Computed values

| Formula | Symmetry | Theory | Result | lab value |
|---|---|---|---|---|
| CsBi4Te6 | C2/m | MS2 | ΔE_f -0.37 eV atom⁻¹ | - |
| α-copper(I) azide | - | LAK | ΔE_f 0.52 eV atom⁻¹ | formation enthalpy 66.7 kcal/mol (298 K, azide) |
| cerium hexaboride (CeB6) | Pm-3m, #221 | optB88-vdW | ΔE_f -0.53 eV atom⁻¹ | formation enthalpy -351.46 kJ/mol (298 K) |
| uranium trisilicide (USi3) | Pm-3m, #221 | HSEsol | cell volume per atom 15.9 Å³/atom | volume 16.44 Å³/atom (diffraction) |